DFT results

Q: What does MACE-MPA-0 (machine-learned potential) give for Co2Ag2Ru3 (C2/m, No. 12)?
A: The energy of formation is 0.40 eV per atom.

Task: estimate the r2SCAN meta-GGA result for In4Au4PdNi3Pt4 (I4mm, No. 107).
Answer: energy of formation -0.18 eV per atom

Task: estimate the rev-vdW-DF2 result for Ba4SiGe3 (Cm, No. 8) (-1.6% uniaxial deformation along [010]).
Answer: density of states within about 0.2 eV of the Fermi level 0.354 states/eV per atom

Q: What does HSE06 hybrid DFT give for TlMnNb6 (Pm-3, No. 200)?
A: The lowest optical phonon at the zone centre (negative if imaginary) is 86.59 cm⁻¹.

Task: estimate the HSE06 hybrid DFT result for Li2ZnGeSe4 (I-42m) (remark: doubtful).
Answer: hole mass (harmonic mean over directions) 0.517 m_e

Task: estimate the rev-vdW-DF2 result for TiMo2TaS8 (P-6m2).
Answer: energy of formation -1.13 eV per atom

Task: estimate the TM result for L12 Ni3Pt (Pm-3m, No. 221).
Answer: calculated band gap 0.00 eV

Task: estimate the DFT-LDA result for GaPtHf4 (I422, No. 97).
Answer: density of states within about 0.2 eV of the Fermi level 1.026 states/eV per atom

Task: estimate the DFT (PBEsol) result for HfNi2Si2 (I4/mmm) (+1% uniaxial strain along [110]).
Answer: density of states within about 0.2 eV of the Fermi level 0.511 states/eV per atom, energy relative to the unstrained cell 0.710 meV/atom and uniaxial stress, positive in tension 1.889 GPa

Task: estimate the DFT-LDA result for PtPd3 (P6_3/mmc, No. 194).
Answer: density of states within about 0.2 eV of the Fermi level 2.197 states/eV per atom

Task: estimate the r2SCAN meta-GGA result for BiSc4Se3 (Pmmm, No. 47).
Answer: volume 22.1 Å³ per atom

Q: What does MACE-MPA-0 (machine-learned potential) give for NiMoTi2 (P4/mmm, No. 123)?
A: The energy of formation is -0.28 eV per atom.

Task: estimate the HSE06 hybrid DFT result for CrSe (P63/mmc).
Answer: density of states within about 0.2 eV of the Fermi level 0.171 states/eV per atom, spin polarisation near the Fermi level 78.90 % and largest spin moment on one atom 3.804 μB
Experimentally, it has an ordered moment of 2.9 μB (powder, for Cr, in the basal plane, neutron diffraction).

Q: What does MACE-MPA-0 (machine-learned potential) give for double perovskite MoFeBa2O6 (Fm-3m, No. 225) (-1.6% equibiaxial strain in (110))?
A: The volume is 13.5 Å³ per atom.
In the lab, unstrained MoFeBa2O6 (Fm-3m) shows a volume of 13.13 Å³/atom (diffraction).

Q: What does MACE-MPA-0+D3(BJ) (machine-learned potential) give for GaYS3 (Pnma, No. 62) (remark: without LO-TO splitting)?
A: The top optical phonon is 327 cm⁻¹.

Q: What does r2SCAN+D3(BJ) give for C6H14P4O4Te2 (P-1, No. 2)?
A: The energy of formation is -0.14 eV per atom.

Q: What does DFT-LDA give for CuHf6TeSe (P-6, No. 174) (remark: doubtful: it includes the strain energy of another functional's geometry)?
A: The energy of formation is -0.50 eV per atom.

Task: estimate the r2SCAN meta-GGA result for WTeO6 (Cmmm).
Answer: density 5.787 g/cm³, mean distance to the nearest neighbour 1.892 Å, lattice constant a 7.312 Å, lattice constant b 12.68 Å, lattice constant c 7.568 Å and mean distance from the Te site to its 6 nearest neighbours 1.898 Å

Task: estimate the DFT (PBEsol) result for CoFeMn2C4 (I-4, No. 82) (-3.6% [001] uniaxial strain, lateral dimensions fixed).
Answer: density of states within about 0.2 eV of the Fermi level 0.437 states/eV per atom, spin polarisation near the Fermi level -89.73 %, largest spin moment on one atom 0.608 μB and uniaxial stress, positive in tension -13.05 GPa

Q: What does r2SCAN meta-GGA give for Ag2CaS2 (P-3m1, No. 164) (10 GPa)?
A: The onset of strong absorption (10 per μm) is 3.430 eV, the reflectance at 589 nm is 22.82 %, the refractive index at 589 nm is 2.812, the extinction coefficient at 589 nm is 0.208, the refractive index at 193 nm is 2.059 and the extinction coefficient at 193 nm is 1.649.

Q: What does DFT (PBEsol) give for SrZrO3 (R-3)?
A: The elastic constant C33 is 155.3 GPa, the elastic constant C44 is 47.13 GPa, the Poisson's ratio (Hill average) is 0.319, the longitudinal speed of sound in a polycrystal is 6.113 km/s, the transverse speed of sound in a polycrystal is 3.152 km/s and the elastic Debye temperature is 428.8 K.
In the lab, SrZrO3 (Pnma) shows a Poisson's ratio of 0.25.

Task: estimate the vdW-DF2 result for In4PAsSb2 (C2, No. 5) (remark: doubtful: it includes the strain energy of another functional's geometry).
Answer: energy of formation -0.08 eV per atom

Q: What does PET-OMat-S (machine-learned potential) give for In2B2PSb3 (P-4m2, No. 115)?
A: The elastic constant C44 is 37.16 GPa, the Poisson's ratio (Hill average) is 0.300, the Vickers hardness (empirical estimate) is 4.443 GPa, the longitudinal speed of sound in a polycrystal is 4.308 km/s, the transverse speed of sound in a polycrystal is 2.304 km/s and the elastic Debye temperature is 264.7 K.

Q: What does DFT-LDA give for Sr2AgAl (P21/m) (remark: doubtful: it includes the strain energy of another functional's geometry)?
A: The energy of formation is -0.20 eV per atom.